Formula & Symmetry & Case & observed & Theory & Remark & Result \\
\hline
MoNbW$_{3}$ & Fmm2 & 4 GPa & - & PET-OMat-S (machine-learned potential) & - & volume 16.2 Å3/atom \\
Ag$_{2}$AsMn$_{2}$S$_{6}$ & C2 & - & - & PBEsol+DMFT & doubtful: the cells may differ in a second way, such as a distortion that only some of them made, so their differences needn't come from the stated change & largest long-lived d-shell local moment in the paramagnetic state 2.997 μ_B; highest instantaneous on-site magnetic moment of the d electrons 3.275 μ_B \\
Cd$_{6}$Ni & R-3 & - & - & SevenNet-l3i5 (machine-learned potential) & - & polycrystalline shear modulus in the Voigt-Reuss-Hill approximation 5.15 GPa; VRH-averaged elastic modulus E 15.00 GPa; elastic stiffness constant C$_{11}$ 66.40 GPa; elastic stiffness constant C$_{12}$ 57.07 GPa; elastic stiffness constant C$_{13}$ 51.75 GPa; elastic stiffness constant C$_{33}$ 61.35 GPa \\
C$_{2}$N$_{2}$S$_{2}$Zn & C2/m & 0.5 GPa & - & rVV10 & - & calculated smallest valence-to-conduction band gap at the same k-point 2.058 eV \\
Pb$_{6}$S$_{5}$Se$_{4}$TeZn$_{4}$ & Pm & constrained to the Pb$_{6}$Sn$_{4}$Se$_{4}$TeS$_{5}$ lattice & - & HSE06 & - & calculated band gap E$_{g}$ 1.40 eV \\
BrRhTe & P3m1 & - & - & vdW-DF2 & - & volume 28.3 Å3/atom \\
Ca$_{2}$CuP$_{2}$Pd & P-6m2 & under biaxial strain of +1% in the (0001) plane & - & HSE06 & - & average DOS within approximately ±0.2 eV of the Fermi level 0.142 states/eV per atom \\
CdF$_{4}$Pb & P4/mmm & - & - & r2SCAN & - & volume 15.1 Å3/atom \\
Mn$_{5}$Ti$_{3}$V$_{4}$Zr$_{4}$ & I4mm & - & - & PBEsol & - & average DOS within approximately ±0.4 eV of the Fermi level 1.271 states/eV per atom; spin polarization around the Fermi energy -0.10 % \\
MoCo3SiGe3 & P1 & at 7.5 GPa & - & BEEF-vdW & - & average DOS within approximately ±0.2 eV of the Fermi level 0.834 states/eV per atom \\
Cs$_{2}$HgSe$_{2}$ & C2/m & constrained to the Cs$_{2}$HgPo$_{2}$ lattice & Cs2HgSe2 (Pbam): optical gap 3.0 eV (at an unstated temperature, by diffuse reflectance, on a powder) & MN12-SX & doubtful: a control may not isolate what it is meant to, or may not be quite as described & calculated smallest valence-to-conduction band gap at the same k-point 2.107 eV \\
pyrite N$_{2}$Pt & - & (001) plane strained biaxially by +1.6%, remaining dimensions unchanged & - & HISS & - & calculated smallest valence-to-conduction band gap at the same k-point 3.109 eV; harmonic mean of the directional hole effective masses 0.278 m₀ \\
F$_{6}$MgSn & P-31c & - & - & r2SCAN & - & effective mass of electrons 0.64 m₀ \\
AsCl$_{2}$F & Cm & - & - & mTASK & - & effective mass of electrons 1.30 m₀ \\
BeHg$_{3}$S$_{4}$ & P-43m & 0.5 GPa & - & PBEsol & - & calculated smallest valence-to-conduction band gap at the same k-point 0.634 eV \\
Sr2LaMn2O7 & I4mm & spins ferromagnetic & Sr2LaMn2O7 (bilayer Ruddlesden-Popper, tetragonal, type-A AFM, I4/mmm): ordered moment 2.63 μB (for Mn, 20 K, single crystal neutron diffraction) & rSCAN & - & average DOS within approximately ±0.4 eV of the Fermi level 0.090 states/eV per atom; spin polarization around the Fermi energy 99.88 %; maximum local spin moment 3.313 μ_B \\
AlMg$_{2}$Sc & I4/mmm & - & - & PET-OMat-S (machine-learned potential) & - & formation energy from the elements -0.16 eV per atom \\
CoPt3 & P4/nmm & - & - & r2SCAN+rVV10 & doubtful: it includes the strain energy of another functional's geometry & formation energy from the elements -0.03 eV per atom \\
cubic double perovskite Ba$_{2}$NbO$_{6}$Y & - & (001) plane strained biaxially by +2.4%, remaining dimensions unchanged & - & r2SCAN & - & E(ε) − E(0) 17.51 meV atom⁻¹; average in-plane stress (tensile positive) 7.635 GPa \\
CGe & P6$_{3}$/mmc & - & - & r2SCAN+rVV10 & - & volume 16.1 Å3/atom \\
F$_{6}$NiPb & R-3 & - & - & HSE06 & - & formation energy from the elements -2.16 eV per atom \\
Co3Ga2In2 & R-3m & - & - & r2SCAN & - & volume 14.8 Å3/atom \\
AlCoTi$_{2}$ & I4/mmm & - & - & r2SCAN & - & volume 14.6 Å3/atom \\
Br$_{2}$GeI & C2/m & - & - & G0W0+BSE & - & lowest direct exciton binding energy 1.389 eV; energy of the first bright exciton 3.449 eV; real part of the complex refractive index at 589 nm with excitonic effects 1.878 \\